Simulation summary

mBJ gives InAuTi [F-43m, cubic] (biaxially strained by +2% in the (001) plane) a calculated direct band gap of 0.593 eV. r²SCAN+D3(BJ)-ATM gives Rb3KI4 [Cmmm] (-3% biaxial strain in the (001) plane, other dimensions held) a min. optical phonon freq. at Γ (imag. as negative) of 19.29 cm⁻¹, a mean clamped-ion dielectric constant of 2.792 and a zero-frequency electronic refractive index (directional average) of 1.671. PET-MAD-S 1.6 (machine-learned potential) predicts that Ge2SiC [P3m1, trigonal] has an E_f of 0.4 eV atom⁻¹. HSE06 predicts that Bi2Pd8PtNi [C2/m, monoclinic] has a volume of 16 Å3/atom. HSEsol gives Pt2Ta [Immm, orthorhombic] a volume of 15 Å3/atom. Experimentally, Pt2Ta (Cmcm) has a volume of 15.90 Å³/atom (diffraction). PBEsol predicts that PbSn2Si [P3m1, trigonal] (3 GPa) has a min. optical phonon freq. at Γ (imag. as negative) of 13.36 cm⁻¹. LDA gives HfZrMo3Cr [R3m] a volume of 17 Å3/atom. r2SCAN predicts that Al2ScSi [I-4m2, tetragonal] has an E_f of -0.4 eV atom⁻¹. r2SCAN predicts that AlFe2Si2 [P-3m1, trigonal] (remark: without LO-TO splitting) has a maximum zone-center phonon frequency (no LO-TO splitting) of 447 cm⁻¹. PBEsol gives Na3HF2 [Immm, orthorhombic] (uniaxial strain ε = -1.6% along [001]) a calculated energy band gap of 4.4 eV. PBEsol predicts that GaNi4Fe3 [P4/mmm, tetragonal] has a density of states N(E) averaged over approximately EF ± 0.2 eV of 0.857 states/eV per atom, a spin polarisation near the Fermi level of -43.95 %, a G_VRH of 84.75 GPa, a polycrystalline Young's modulus (Hill) of 222.8 GPa, a C11 of 251.3 GPa and a C12 of 171.9 GPa. r²SCAN+SOC gives TiWGeSi3 [P4mm] a volume of 14 Å3/atom. GAM gives B3N2P [I-4m2, tetragonal] a C33 of 571.4 GPa, a C44 of 293.6 GPa, a VRH Poisson's ratio of 0.121, a hardness (Vickers, empirical estimate) of 38.70 GPa, a longitudinal acoustic velocity (polycrystalline average) of 13.45 km/s and a polycrystalline shear wave velocity of 8.832 km/s. SevenNet-0 (machine-learned potential) gives InSc2YN4 [Pmm2, orthorhombic] (biaxially strained by -1% in the (010) plane) an E_strained − E_unstrained of 2.556 meV per atom and an average in-plane stress (tensile positive) of -3.273 GPa. r²SCAN+SOC predicts that NiAg5 [Cmmm] (+1.5% biaxial strain in the (001) plane, other dimensions held) has a density of states N(E) averaged over approximately EF ± 0.2 eV of 0.365 states/eV per atom. SevenNet-0 (machine-learned potential) predicts that Al5SbAs4 [Immm, orthorhombic] (remark: without LO-TO splitting) has a maximum zone-center phonon frequency (no LO-TO splitting) of 268 cm⁻¹. MACE-MPA-0 (machine-learned potential) gives RhNiHg2 [P4/mmm] (remark: doubtful: it relaxed to a cell whose proportions differ from the given one's by over 8%) a bulk modulus B0 of 125 GPa. r²SCAN+SOC predicts that Ir2SrO6 [P-31m, trigonal] (remark: doubtful) has a calculated energy band gap of 0.0 eV. r2SCAN predicts that NiLuSiN [P4/nmm, tetragonal] has a ρ(300 K) of 27 micro-ohm cm. HSE06 predicts that MnScAsO [P4/nmm, tetragonal] has a density of states N(E) averaged over approximately EF ± 0.2 eV of 0.143 states/eV per atom, a spin polarisation near the Fermi level of 15.13 % and a max. atomic spin moment ms of 4.390 μB. SevenNet-0 (machine-learned potential) gives NiZr2Hf [P4/mmm, tetragonal] a G_VRH of 11.49 GPa, a polycrystalline Young's modulus (Hill) of 33.31 GPa, a C11 of 134.1 GPa, a C12 of 113.4 GPa, a C13 of 96.30 GPa and a C33 of 123.7 GPa. PBEsol gives ZnHgCd2Se4 [P-4m2, tetragonal] a volume of 27 Å3/atom. r2SCAN predicts that GaIn2Al2N5 [R-3m, rhombohedral] (remark: doubtful) has an electron band mass of 0.31 m0. LDA gives ZnCdBe2Te4 [P3m1, trigonal] a harmonic mean of the directional hole effective masses of 0.310 m0.